Computed values

Within r2SCAN+rVV10, ZnZrTe3 [#11] is found to have a V/N of 30 Å^3/atom.

GeSe3S [#57] was studied in r2SCAN+rVV10, where its V/N equals 28 Å^3/atom.

CoSc2VN4 [#2] was studied in DFT (r2SCAN), where its V/N equals 10 Å^3/atom.

Within r2SCAN+rVV10, AlTaWO7 [#2] is found to have a V/N of 11 Å^3/atom.

Mn4AlSnGe [#129] was studied in DFT (r2SCAN), where its V/N equals 16 Å^3/atom.

Within DFT (r2SCAN), EuTiCr3As5 [#194] is found to have a V/N of 19 Å^3/atom.

Ba2Ca3O5 [C2/m] was studied in DFT (r2SCAN), where its V/N equals 17 Å^3/atom.

Ti2P [#62] was studied in DFT (r2SCAN), where its V/N equals 15 Å^3/atom. Measurements on Ti2P (P-62m) find a volume of 14.75 Å³/atom (diffraction).

InGeSi [I41md] was studied in DFT (r2SCAN), where its V/N equals 25 Å^3/atom.

Fe2SiO3Se [Pbam] was studied in r2SCAN+rVV10, where its V/N equals 16 Å^3/atom.

Within DFT (r2SCAN), YNbO3 [#62] is found to have a V/N of 13 Å^3/atom.

Pt2InSb [P-6m2] was studied in r2SCAN+rVV10, where its V/N equals 20 Å^3/atom.

CuGeP [#9] was studied in r2SCAN+rVV10, where its V/N equals 17 Å^3/atom.

Within r2SCAN+rVV10, AuSbO [P21/m] is found to have a V/N of 19 Å^3/atom.

Ag2CrSi [#99] was studied in DFT (r2SCAN), where its V/N equals 15 Å^3/atom.

Within DFT (r2SCAN), NiMnTi2N4 [#7] is found to have a V/N of 10 Å^3/atom.